Computed values

[PBE] GeO₂ in C2/c, monoclinic: lattice constant a = 9.246 Å, lattice constant b = 5.064 Å, lattice constant c = 9.250 Å, density = 3.499 g/cm³, mean distance to the nearest neighbour = 1.751 Å, β of the conventional cell = 113.5 °; vs expt.: GeO2 (amorphous): density 3.63 g/cm³ (290 K)
[PBEsol] Nb₂SeTe₃, two-dimensional structure, uniaxial strain ε_xx = +0.8%, x ∥ shortest lattice vector: lattice constant a = 3.569 Å, lattice constant b = 6.198 Å, mean distance to the nearest neighbour = 2.668 Å, height between the outermost atoms = 3.750 Å, shortest distance from Se to its first shell of neighbours = 2.557 Å, longest distance from Se to its first shell of neighbours = 2.563 Å
[r2SCAN] Ti2TaNbN4 in R3m: lattice constant a = 3.043 Å, lattice constant c = 30.34 Å, density = 8.715 g/cm³, mean distance to the nearest neighbour = 2.143 Å, shortest distance from Ta to its first shell of neighbours = 2.173 Å, longest distance from Ta to its first shell of neighbours = 2.186 Å
[r2SCAN] Mg₂TiGeO₆ in R3, rhombohedral, 20 GPa: lattice constant a = 4.886 Å, lattice constant c = 13.22 Å, density = 4.832 g/cm³, mean distance to the nearest neighbour = 1.858 Å, shortest distance from Ti to its first shell of neighbours = 1.854 Å, longest distance from Ti to its first shell of neighbours = 2.032 Å
[PBE] MnCoSb₂As₂ in Pm, monoclinic, 12 GPa: lattice constant a = 5.457 Å, lattice constant b = 2.979 Å, lattice constant c = 6.119 Å, density = 8.466 g/cm³, mean distance to the nearest neighbour = 2.390 Å, shortest distance from Mn to its first shell of neighbours = 2.341 Å
[PBEsol] Bi₄Se₃ (bismuth selenide) in R3̄m, rhombohedral: lattice constant a = 4.263 Å, lattice constant c = 39.50 Å, density = 8.597 g/cm³, mean distance to the nearest neighbour = 2.954 Å; vs expt.: a = 4.27, c = 40 Å (hexagonal axes, R-3m, single crystal, X-ray diffraction)
[PBE] Hf₃Nb₃C₅ (hafnium niobium carbide) in Cm, monoclinic, under biaxial strain of -3% in the (100) plane: lattice constant a = 5.680 Å, lattice constant b = 9.360 Å, lattice constant c = 5.425 Å, density = 10.62 g/cm³, mean distance to the nearest neighbour = 2.150 Å, shortest distance from Nb to its first shell of neighbours = 2.103 Å
[PBEsol] HfPdSi₄ (hafnium palladium silicide) in F222, orthorhombic, 20 GPa: lattice constant a = 4.724 Å, lattice constant b = 7.760 Å, lattice constant c = 8.777 Å, density = 8.201 g/cm³, mean distance to the nearest neighbour = 2.530 Å, mean distance from the Hf site to its 10 nearest neighbours = 2.628 Å
[PBE] Pd₅In₃ intermetallic in Pbam, orthorhombic, under biaxial strain of -0.5% in the (010) plane: lattice constant a = 5.721 Å, lattice constant b = 11.38 Å, lattice constant c = 4.223 Å, density = 10.59 g/cm³, mean distance to the nearest neighbour = 2.768 Å, shortest distance from Pd to its first shell of neighbours = 2.721 Å; vs expt.: Pd5In3 (Pbam): a = 5.6, b = 11.02, c = 4.239 Å (diffraction, on the paper's own axes)
[PBE] SrCoZn2Al2 in Pmma: lattice constant a = 7.922 Å, lattice constant b = 3.990 Å, lattice constant c = 7.265 Å
[PBEsol] HFeO₂ in P1̄, triclinic, 2 GPa: lattice constant a = 3.067 Å, lattice constant b = 3.751 Å, lattice constant c = 6.133 Å, density = 4.318 g/cm³, mean distance to the nearest neighbour = 1.563 Å, shortest distance from H to its first shell of neighbours = 1.204 Å; vs expt.: HFeO2 (goethite, Pnma) at ambient pressure: density 4.3 g/cm³ (specific gravity)
[r2SCAN] MnRhAs (manganese rhodium arsenide) in P6̄2m, hexagonal: lattice constant a = 6.506 Å, lattice constant c = 3.697 Å, density = 8.555 g/cm³, mean distance to the nearest neighbour = 2.533 Å; vs expt.: a = 6.482, c = 3.714 Å (diffraction)